{"compound": "SnReSe4", "space_group": "P-6m2", "system": "(0001)-plane biaxial strain: +1.6%", "method": "rev-vdW-DF2", "volume [Å³ per atom]": 23.4}
{"compound": "W3GeSi5", "space_group": "Fmm2", "system": "under 10 GPa", "method": "SevenNet-0 (machine-learned potential)", "volume [Å³ per atom]": 13.4}
{"compound": "HfPtS2Se2", "space_group": "Pm", "system": "+4.5% shear strain between [010] and [100]", "method": "r²SCAN+rVV10", "energy relative to the unstrained cell [meV/atom]": 1.424, "shear stress [GPa]": 0.454}
{"compound": "GdY", "space_group": "R-3m", "system": "on the lattice of LaY", "method": "r²SCAN", "net moment [μB per atom]": 4.46}
{"compound": "PbSb2O6-type SrSb2O6", "space_group": "P-31m", "system": "under uniaxial strain of -1% in the [0001] direction", "experiment": "unstrained SrSb2O6 (P-31m): a = 5.272, c = 5.366 Å", "method": "GGA-PBEsol", "lattice constant a [Å]": 5.313, "lattice constant c [Å]": 5.325, "density [g/cm³]": 5.448, "mean distance to the nearest neighbour [Å]": 2.065, "shortest distance from O to its first shell of neighbours [Å]": 2.006, "longest distance from O to its first shell of neighbours [Å]": 2.006}
{"compound": "AlN", "space_group": "P6_3/mmc", "experiment": "AlN (F-43m): smallest direct gap = 5.93 eV (film, spectroscopic ellipsometry)", "method": "LDA", "calculated smallest direct gap [eV]": 2.581}
{"compound": "CuCoPtNi", "space_group": "Pmmm", "method": "SevenNet-l3i5 (machine-learned potential)", "shear modulus (Hill average) [GPa]": 73.62, "Young's modulus (Hill average) [GPa]": 197.6}
{"compound": "Al2SbAs", "space_group": "R3m", "system": "(0001)-plane biaxial strain: -1.6%", "method": "GGA-PBE", "volume [Å³ per atom]": 26.2}
{"compound": "Co4NiSi10", "space_group": "Immm", "system": "under 8 GPa", "method": "LDA", "density of states within about 0.4 eV of the Fermi level [states/eV per atom]": 0.275}
{"compound": "K2HgF2Cl2", "space_group": "I4/mmm", "method": "PET-MAD-S 1.6 (machine-learned potential)", "energy of formation [eV per atom]": -1.93}
{"compound": "CdZnTe2", "space_group": "R3m", "method": "GGA-PBEsol", "hole mass (harmonic mean over directions) [m_e]": 0.170}
{"compound": "beta-Sn", "space_group": "I4_1/amd", "experiment": "volume = 27.06 Å³/atom (298 K, diffraction)", "method": "GGA-PBEsol", "volume [Å³ per atom]": 26.8}
{"compound": "L10 NiPt", "method": "EAM (force field)", "remark": "without LO-TO splitting", "top optical phonon [cm⁻¹]": 245}
{"compound": "Sn5Ge4Si", "space_group": "Cm", "system": "+3% [010] uniaxial strain, lateral dimensions fixed", "method": "GGA-PBEsol", "density of states within about 0.2 eV of the Fermi level [states/eV per atom]": 0.089, "energy relative to the unstrained cell [meV/atom]": 6.785, "uniaxial stress, positive in tension [GPa]": 2.638}
{"compound": "BaTe3", "space_group": "P-42_1m", "method": "r²SCAN", "remark": "doubtful", "mean electronic relative permittivity": 10.41, "long-wavelength refractive index (mean over directions)": 3.226}
{"compound": "Zr2Co2PSb", "space_group": "R3m", "system": "at 4.5 GPa", "method": "GGA-PBE", "lattice constant a [Å]": 4.130, "lattice constant c [Å]": 20.36, "density [g/cm³]": 7.502, "mean distance to the nearest neighbour [Å]": 2.443, "shortest distance from Sb to its first shell of neighbours [Å]": 2.568, "longest distance from Sb to its first shell of neighbours [Å]": 2.602}
{"compound": "K2BrI", "space_group": "P4/mmm", "method": "GGA-PBE", "calculated band gap [eV]": 3.12}
{"compound": "Ni5Ge3", "space_group": "C2/c", "system": "under 15 GPa", "method": "GGA-PBEsol", "volume [Å³ per atom]": 11.2}
{"compound": "MoSeTe", "space_group": "P-6m2", "system": "[11-20], [0001] shear strain component = +1.5%", "method": "HSE06@PBE", "calculated smallest direct gap [eV]": 0.798}
{"compound": "Fe2PtPd", "space_group": "Cmmm", "system": "at 8 GPa", "method": "r²SCAN", "net moment [μB per atom]": 1.71}
{"compound": "SnGePb6", "space_group": "Amm2", "method": "MACE-MPA-0 (machine-learned potential)", "remark": "doubtful: it relaxed to a cell whose proportions differ from the given one's by over 8%", "shear modulus (Hill average) [GPa]": 6.71, "Young's modulus (Hill average) [GPa]": 18.73}
{"compound": "Na2MnO3", "space_group": "C2/m", "method": "r²SCAN", "remark": "not the ground state", "density [g/cm³]": 4.026, "mean distance to the nearest neighbour [Å]": 2.033, "lattice constant a [Å]": 5.176, "lattice constant b [Å]": 8.974, "lattice constant c [Å]": 5.579, "β of the conventional cell [°]": 108.5}
{"compound": "Nb3Zr2N5", "space_group": "R-3m", "method": "LDA", "volume [Å³ per atom]": 10.8}
{"compound": "La2FeAlO6", "space_group": "P4/mmm", "method": "PBE+U", "remark": "doubtful", "largest spin moment on one atom [μB]": 4.189}
{"compound": "C7Si3", "space_group": "R3m", "method": "GGA-PBEsol", "volume [Å³ per atom]": 8.6}
{"compound": "PbSi5N8", "space_group": "R-3m", "system": "+4.5% biaxial (0001) strain at constant perpendicular cell length", "method": "r²SCAN", "remark": "without LO-TO splitting", "top optical phonon [cm⁻¹]": 788}
{"compound": "Fe3Co2Ni", "space_group": "P-3m1", "method": "optB86b-vdW", "remark": "doubtful: it includes the strain energy of another functional's geometry", "energy of formation [eV per atom]": 0.02}
{"compound": "Hg2Cd2S3Se", "space_group": "P3m1", "system": "(11-20)-plane biaxial strain: -0.5%", "method": "Stillinger-Weber (force field)", "energy relative to the unstrained cell [meV/atom]": 0.448, "mean in-plane stress, positive in tension [GPa]": -0.568}
{"compound": "Cu3Au-type PtNi3", "method": "PET-OMat-S (machine-learned potential)", "lowest optical phonon at the zone centre (negative if imaginary) [cm⁻¹]": 152.9}
{"compound": "V3Cu3Sn2", "space_group": "P-6m2", "method": "MACE-MPA-0 (machine-learned potential)", "shear modulus (Hill average) [GPa]": 43.83, "Young's modulus (Hill average) [GPa]": 116.2, "elastic constant C11 [GPa]": 170.3, "elastic constant C12 [GPa]": 96.41, "elastic constant C13 [GPa]": 66.20, "elastic constant C33 [GPa]": 202.9}
{"compound": "AuHgSn8", "space_group": "C222", "system": "under uniaxial strain of -1.6% in the [100] direction", "method": "vdW-DF2", "volume [Å³ per atom]": 31.8}
{"compound": "Sc3In2N5", "space_group": "R-3m", "system": "(0001)-plane biaxial strain: -0.8%", "method": "GGA-PBEsol", "calculated smallest direct gap [eV]": 1.092}